Calculated properties

compound & symmetry & case & method & remark & calculated E$_{g}$ [eV] & experiment \\
\hline
Pt-Pd-Au compound PtPd$_{6}$Au$_{2}$ & C2/m & (100) surface, 8.3 Å film & HSE06 & - & 0.0 & - \\
Ba-Pd-Zn-Al compound BaPdZnAl & R3m & (11$\bar{2}$0) surface, 4.4 Å film & HSE06 & - & 0.0 & - \\
barium ruthenium arsenide BaRuAs & P4/nmm & - & HSE06 & - & 0.0 & - \\
SrAg4 & I4/mmm & - & v2-sregTM & - & 0.0 & - \\
In4Sb3AsSn4S4 & R3m & - & HSE06 & - & 0.0 & - \\
magnesium mercury telluride MgHg$_{2}$Te$_{3}$ & Imm2 & (100) surface, 9.2 Å film & LDA & - & 1.1 & - \\
BaMnF$_{4}$ (barium manganese tetrafluoride) & Cmc2$_{1}$ & (010) surface, 7.5 Å film & LDA+U & not the ground state & 3.4 & - \\
Ti3VC2N2 & Cm & (010) surface, 5.9 Å film & PBEsol & - & 0.0 & - \\
CaIrO3 & Pnma & - & LDA & - & 0.0 & CaIrO3 (post-perovskite, Cmcm): band gap = 0.34 eV (resistivity) \\
Fe-Pt-Ni compound Fe$_{4}$Pt$_{3}$Ni & P4/mmm & (110) surface, 9.4 Å film & HSE06 & - & 0.0 & - \\
Fe-Co-Ga compound Fe$_{2}$Co$_{3}$Ga & P2/m & - & r2SCAN & - & 0.0 & - \\
Rh-Ni compound Rh$_{2}$Ni & Pmmn & - & r²SCAN+rVV10 & - & 0.0 & - \\
magnesium cadmium titanium nitride Mg$_{3}$CdTi$_{4}$N$_{8}$ & P1 & - & DD-RSH-CAM & - & 3.7 & - \\
Li2ZrF6 & P-31m & - & HISS & - & 10.2 & - \\
Ag$_{4}$Bi$_{3}$SbO$_{4}$S$_{4}$ & I4mm & - & HSE06+D3 & - & 1.2 & - \\
Ti3Ni3Ge2Si & P-62m & (10-10) surface, 21.3 Å film & HSE12s & - & 0.0 & - \\
calcium tin sulfide CaSn$_{2}$S$_{5}$ & P$\bar{1}$ & (010) surface, 12.8 Å film & r2SCAN & - & 1.2 & - \\
calcium lanthanum silver telluride CaLaAgTe$_{3}$ & P2$_{1}$/m & (010) surface, 6.5 Å film & TASK & - & 1.5 & - \\
Ti-Cu-Al compound Ti$_{5}$CuAl$_{4}$ & P4/mmm & (101) surface, 11.1 Å film & HSE06 & - & 0.0 & - \\
cobalt platinum nickel silicide CoPt$_{2}$Ni$_{2}$Si$_{4}$ & P3m1 & (11$\bar{2}$0) surface, 3.9 Å film & LDA & - & 0.0 & - \\
Y-Rh-Au compound Y$_{3}$Rh$_{2}$Au$_{3}$ & P$\bar{6}$2m & (10$\bar{1}$0) surface, 12.3 Å film & HSE06 & - & 0.0 & - \\
palladium telluride Pd$_{3}$Te & - & (110)-cut slab, about 14 Å thick, with Pt for the outermost Pd & HSEsol & - & 0.0 & - \\
Ti-Ir-Zn-Ga compound TiIrZnGa & F$\bar{4}$3m & (110) surface, 6.5 Å film & WC & - & 0.0 & - \\
SnGe$_{3}$Se$_{3}$Te & R3m & (11$\bar{2}$0) surface, 4.0 Å film & HSE06 & - & 1.5 & - \\
FeIr2 & P-3m1 & (11-20) surface, 6.7 Å film & vdW-DF-cx & - & 0.0 & - \\
Nb2RuAl3 & P63/mmc & (10-10) surface, 4.5 Å film & HSE06 & - & 0.0 & - \\
Ca-La-Ir compound CaLa$_{2}$Ir & R$\bar{3}$m & - & HSE06 & - & 0.0 & - \\
gold indium antimonide Au$_{5}$In$_{2}$Sb$_{2}$ & P$\bar{3}$m1 & - & BEEF-vdW & - & 0.0 & - \\
Rb$_{3}$ScF$_{6}$ (rubidium hexafluoroscandate) & Fm$\bar{3}$m & - & HSE06 & - & 8.2 & - \\
Mg$_{2}$Hg$_{2}$STe$_{3}$ & Cm & - & HSE06 & - & 0.3 & - \\
HfAg3 & P4/nmm & (100) surface, 4.8 Å film & HSE06 & - & 0.0 & - \\
Rh-Co-Al compound RhCo$_{2}$Al$_{4}$ & R$\bar{3}$m & - & HSE12 & - & 0.0 & - \\